First-principles data

According to PBE0, sulvanite Cu3VS4 in P-43m has a computed band-gap energy of 2.78 eV. Experimentally, it has an optical gap of 1.3 eV (at an unstated temperature, by infrared absorption).
According to optB88-vdW, m-ZrLi2O3 has a unit-cell parameter a of 5.378 Å, a b-axis lattice constant of 9.064 Å, a cell length c of 5.407 Å and a unit cell parameter beta of 111.85 deg. In the lab, it shows a = 5.422, b = 9.022, c = 5.419 Å (neutron powder diffraction, on the paper's own axes).
At the MS2 level, tetragonal KO2 (remark: in its own antiferromagnetic order) shows a total magnetic moment per atom of 0.00 μB/atom.
According to rVV10, chalcopyrite ZnGeAs2 in I-42d has an E_f of -0.15 eV/atom. As measured, it has a formation enthalpy of -73.2 kJ/mol.